First-principles data

Task: estimate the r²SCAN+rVV10 result for NbO2F in Cc, No. 9.
Answer: cell volume per atom 13.7 Å3/atom

Task: estimate the HSE06+D3 result for CuZn4AsTe3 in P63mc, No. 186.
Answer: cell volume per atom 24.1 Å3/atom

Task: estimate the rev-vdW-DF2 result for TaO2(OCN) in P21, No. 4.
Answer: cell volume per atom 14.9 Å3/atom

Q: What does r²SCAN+D4 give for Ti2O3(C2O4) in P-1, No. 2?
A: The cell volume per atom is 11.0 Å3/atom.

Q: What does r²SCAN give for SrZnGeO4 in I-4, No. 82?
A: The cell volume per atom is 14.4 Å3/atom.

Q: What does r²SCAN give for CaAlF5 in P21/m, No. 11?
A: The cell volume per atom is 13.4 Å3/atom.
In the lab, CaAlF5 (C2/c) shows a volume of 13.09 Å³/atom (diffraction).

Task: estimate the HSE06+D3 result for KCdSb in Pnma, No. 62.
Answer: cell volume per atom 28.3 Å3/atom

Task: estimate the r²SCAN result for NASICON-type NaTi2(AsO4)3.
Answer: cell volume per atom 14.0 Å3/atom